First-principles data

At the TM level, ordered HgSn₀.₅Ge₀.₅As₂ (I4̄2m) shows a volume per atom of 26.6 Å³ per atom.
According to BLYP, Cs2AgRhF6 (Fm-3m) has a volume per atom of 18.9 Å³ per atom.
At the r2SCAN+D3(BJ) level, BrH₄ILi₂O₂ (Pmm2) (under uniaxial strain of +1% in the [001] direction) shows a volume per atom of 13.9 Å³ per atom.
At the HISS level, ordered Zr₂Ge₀.₅Si₀.₅ (I422) (ε_biax = -3% in the (100) plane) shows a volume per atom of 18.7 Å³ per atom.
According to r2SCAN+SOC, InPt₃ (P6₃/mmc) has a volume per atom of 16.2 Å³ per atom. When InPt3 (Pm-3m) is measured, the volume is 15.86 Å³/atom (diffraction).
According to SCAN+rVV10, NZr₄ (Cmmm) has a volume per atom of 19.4 Å³ per atom.
At the DFT-PBEsol level, O₈RbS₂Sc (P3̄m1) shows a volume per atom of 15.9 Å³ per atom.
At the vdW-DF3-opt2 level, B2 RuAl (Pm-3m) shows a volume per atom of 13.3 Å³ per atom. As measured, it has a volume of 13.39 Å³/atom (diffraction).
According to DFT-HSE06, Sr3TiSn2O9 (P-3m1) has a volume per atom of 12.8 Å³ per atom.
According to GFN1-xTB (tight binding), C₄Si₃Ti (Pmm2) (ε_biax = +0.5% in the (001) plane) has a volume per atom of 11.4 Å³ per atom.
At the DFT-PBEsol level, HgPb₂Sn₂Te₅ (Cm) shows a volume per atom of 31.7 Å³ per atom.
According to MACE-MPA-0 (machine-learned potential), Ga₂SeTe₂ (Cc) has a volume per atom of 31.1 Å³ per atom.